Computed values

| Formula | Symmetry | Case | Method | Result | measured |
|---|---|---|---|---|---|
| β-CsBiS2 | P21/c | - | HSE06 | calculated largest energy gap near the Fermi level 2.261 eV; calculated E_gap (HOMO-LUMO) 2.261 eV | band gap = 1.43 eV (β, CsSbS2 type) |
| CaGa2As2 | P63/mmc | Bi substituting for As, 3.57% Bi | HSE06 | calculated largest energy gap near the Fermi level 0.433 eV; calculated E_gap (HOMO-LUMO) 0.433 eV | - |
| YPSe | No. 8 | substitutional Br impurity at the P site (site 1 of 2), 1 in 10 | vdW-DF2 | calculated largest energy gap near the Fermi level 0.503 eV; calculated E_gap (HOMO-LUMO) 0.000 eV | - |
| wurtz-stannite Ag2CdSiS4 | - | substitutional Bi impurity at the Si site, 1 in 4 | DD-r2SCANH | calculated largest energy gap near the Fermi level 1.283 eV; calculated E_gap (HOMO-LUMO) 1.133 eV; net spin magnetic moment per cell 1 Bohr magnetons; maximum local spin moment 0.198 Bohr magnetons | undoped Ag2CdSiS4 (Pmn21): band gap = 2.56 eV (powder, diffuse reflectance) |